| Formula | Symmetry | Case | lab value | Theory | Result |
|---|---|---|---|---|---|
| Sn2CaSrO6 | Fm-3m | under 7.5 GPa | - | PBE+D3 | volume 13 Å³ per atom |
| Ga5AlSb6 | P3m1 | - | - | DFT (r2SCAN) | formation enthalpy -0.2 eV/atom |
| HfSSe | P3m1 | +1.5% uniaxial strain along [1-100] | - | PBE+D3(BJ) | wavenumber of the lowest-lying optical phonon at the Brillouin zone centre (negative if imaginary) 107.2 1/cm |
| Ta2AlLaO8 | C2 | (100)-plane biaxial strain: -1% | - | MACE-MPA-0 (machine-learned potential) | volume 13 Å³ per atom |
| Ni3TeO6 | R3 | (0001)-plane biaxial strain: -3% | unstrained Ni3TeO6 (R3): volume = 10.34 Å³/atom (diffraction) | MACE-MPA-0 (machine-learned potential) | volume 10 Å³ per atom |
| Ga4CaO7 | C2/c | uniaxial strain ε = -2% along [001] | unstrained Ga4CaO7 (C2/c): volume = 13.36 Å³/atom (diffraction) | PET-MAD-S 1.6 (machine-learned potential) | volume 13 Å³ per atom |
| CrI2 | P21 | - | - | r2SCAN+D3(BJ) | distance from iodine to the closest atom in its first coordination shell 2.742 Å; maximum distance from I to its first-shell neighbors 2.751 Å |
| beta-GaSe | P63/mmc | +1.6% (0001) biaxial strain, out-of-plane dimension fixed | - | PBE+D3(BJ) | wavenumber of the lowest-lying optical phonon at the Brillouin zone centre (negative if imaginary) 18.05 1/cm |